Calculated properties

HSE06@PBE predicts that 4H-SiC in P63mc (+3% biaxial strain in the (0001) plane) has a calculated energy gap of 2.94 eV. As measured, unstrained SiC (4H, P63mc) has a band gap of 3.2 eV (scanning tunnelling spectroscopy).